DFT results

cuprostibite (Cu$_{2}$Sb), compare: elements / RPBE / V$_{RPBE}$ 17.21 Å^3/atom / RPBE formation energy 0.025 eV/atom; vs measured: volume = 16.28 Å³/atom (diffraction), formation enthalpy = -11.7 kJ/mol, or -0.0404 eV/atom (298 K)
Pb3MgNb2O9 (Cmmm) / DFT (r2SCAN) / volumetric mass density 8.22 g cm⁻³ / ΔE vs. competing phases 42 meV per atom / cohesive energy 5.52 eV/atom; vs measured: Pb3MgNb2O9 (perovskite, Pm-3m): density = 8.12 g/cm³ (theoretical density)
cotunnite-type BaBrCl / hybrid DFT (HSE06) / calculated smallest valence-to-conduction band separation at the same k-point 5.61 eV
RaBaZnN2 (P4/nmm) / r2SCAN+rVV10 / net magnetic moment μ 0.00 μ_B/atom
Li2MgGeSe4 (I-4) / hybrid DFT (HSE06) / calculated VBM–CBM gap 3.04 eV
cubic NaCs2AsBr6 (Fm-3m, #225) / DD-RSH-CAM with spin-orbit coupling / calculated E$_{g}$^dir − E$_{g}$ (DD-RSH-CAM) 0.24 eV
AlBa$_{2}$Si$_{3}$ (P3m1) / DFT (r2SCAN) / net magnetic moment μ 0.00 μ_B/atom
Ti$_{2}$LuO$_{5}$Cl (Cm) / DFT (r2SCAN) / net magnetic moment μ 0.00 μ_B/atom